Calculated properties

Calculations on a sheet of CdMnBr2Cl2 with GGA-PBEsol yield an ionization potential of 6.18 eV.
With HSE06@PBE, we obtain for Na₄HF₃ (Pm-3m, no. 221) a calculated band gap of 6.60 eV.
With PET-MAD-S 1.6+D3(BJ) (machine-learned potential), we obtain for a neutral In vacancy (site 1 of 4) in In4Ga2P3As3 (P1) (24-atom cell, from the pure elements) a formation energy of 4.19 eV.
Calculations on ordered Ge₀.₅Si₀.₅O₂(110) surface (C222₁, no. 20) (15.2 Å film) with vdW-DF-cx (remark: doubtful: it includes the strain energy of another functional's geometry) yield a surface energy of 0.99 J/m².
With GGA-PBEsol, we obtain for Na₂PtH₆ (Fm-3m, no. 225) a calculated band gap of 3.36 eV.
Calculations on a two-dimensional (2D) nanosheet of MoSeTe (R3m, no. 160) (5 layers) with LDA (remark: doubtful) yield a work function of 5.55 eV.
With GGA-PBEsol, we obtain for a slab model of the (11-20) surface of NbN (about 7 Å thick) a lattice constant a of 2.856 Å, a lattice constant b of 5.082 Å, a mean distance to the nearest neighbour of 2.131 Å and a height between the outermost atoms of 5.687 Å.
With GGA-PBEsol, we obtain for ordered AlP₀.₅As₀.₅ (Pmn2₁, no. 31) (remark: doubtful) a static dielectric constant of 11.1.
Calculations on TaVZr₂C₂N₂ (Pm, no. 6) with GGA-PBE (remark: doubtful: it includes the strain energy of another functional's geometry) yield an energy of mixing from TaZrCN and VZrCN in the P3m1 structure of 4.874 meV/atom.
Calculations on a slab model of the (11-20) surface of InGaNAs (about 8 Å thick (on the ordered crystal's own axes)) with PBE+D3 yield an ionization potential of 5.08 eV.
With GGA-PBE, we obtain for WMoN(100) surface (I-4m2, no. 119) (6.3 Å film) a work function of 3.98 eV.
With r2SCAN+D3(BJ)-ATM, we obtain for ThCu₂Si₂(100) surface (I4/mmm, no. 139) (6.1 Å film) (remark: doubtful) a density of states within about 0.2 eV of the Fermi level of 0.592 states/eV per atom.
Calculations on CsGeI₃ (P4/mbm, no. 127) with GGA-PBE yield a formation energy of -0.96 eV per atom.
Calculations on rhombohedral Sb2Se3 (R-3m) with HSE (remark: doubtful: the step to a band edge, which was taken from another method's bands, may not hold here) yield a calculated gap between filled and empty levels of 0.113 eV.
Calculations on YMnSi(100) surface (P4/nmm, no. 129) (3.9 Å film) with SevenNet-l3i5 (machine-learned potential) yield a surface energy of 1.72 J/m².
Calculations on Ag₂In (R-3m, no. 166) with PW91 yield a density of states within about 0.2 eV of the Fermi level of 0.331 states/eV per atom and a mean Fermi velocity of 11.03 10⁵ m/s.
With GGA-PBEsol, we obtain for the point defect As_C (next to 3 Si and 1 Ta) in TaSiC₂ (P3m1, no. 156) (5.56% As) a density of states within about 0.4 eV of the Fermi level of 0.322 states/eV per atom.
Calculations on ScAlO₃ (R-3, no. 148) with SevenNet-0 (machine-learned potential) yield a volume of 10.3 Å³ per atom. When ScAlO3 (Pnma) is measured, the volume is 9.30 Å³/atom (diffraction).
Calculations on Sn₃S₂Se₄ (Cm, no. 8) with PET-OMat-S+D3(BJ) (machine-learned potential) yield a formation energy of -0.43 eV per atom.
Calculations on ordered LiCl₀.₅Br₀.₅(11-20) surface (P3m1, no. 156) (8.0 Å film) with HSE yield an electron affinity of 1.60 eV.
With HSE06@PBE, we obtain for the (001) surface of NaH (Fm-3m) (21.6 Å film) an electron affinity of 0.82 eV.
Calculations on Ga₂AlP₃(010) surface (Imm2, no. 44) (11.7 Å film) with MS2 (remark: doubtful: it includes the strain energy of another functional's geometry) yield a surface energy of 0.87 J/m².
With LDA, we obtain for orthorhombic PdSe2 (Pbca) a density of states within about 0.4 eV of the Fermi level of 0.586 states/eV per atom.
Calculations on ordered NbW₀.₅Mo₀.₅ (P2/m, no. 10) with r²SCAN yield a density of states within about 0.4 eV of the Fermi level of 0.661 states/eV per atom.
Calculations on Y₆GaC₂Pb (P4/mmm, no. 123) with TPSS yield a density of states within about 0.4 eV of the Fermi level of 0.289 states/eV per atom.
With PBE+D3, we obtain for a neutral In vacancy (site 3 of 4) in In4TeSe2S (R3m) (32-atom cell, from the pure elements) (remark: doubtful: it includes the strain energy of another functional's geometry) a formation energy of 2.44 eV.
Calculations on Li₂Mg(100) surface (Cmcm, no. 63) (7.3 Å film) with PET-MAD-S 1.6 (machine-learned potential) yield a surface energy of 0.59 J/m².
Calculations on Ga₃Al₅As₄Sb₄ (P3m1, no. 156) with GGA-PBEsol yield a formation energy of -0.20 eV per atom.
With LDA, we obtain for tetragonal WO₃(100) surface (P4/ncc, no. 130) (5.3 Å film) an ionization potential of 8.46 eV.
Calculations on MoSi2-type Zr₂Pd(100) surface (I4/mmm, no. 139) (8.3 Å film) with GGA-PBEsol yield a mean distance to the nearest neighbour of 2.792 Å, a distance between the film's outermost nuclei of 6.446 Å and a shortest distance between two atoms of 2.750 Å.
With HSE, we obtain for cubic BaF₂(111) surface (Fm-3m, no. 225) (14.5 Å film) an electron affinity of 0.98 eV.
Calculations on IrPd(110) surface (P4/mmm, no. 123) (9.7 Å film) with GGA-PBEsol yield a work function of 5.37 eV.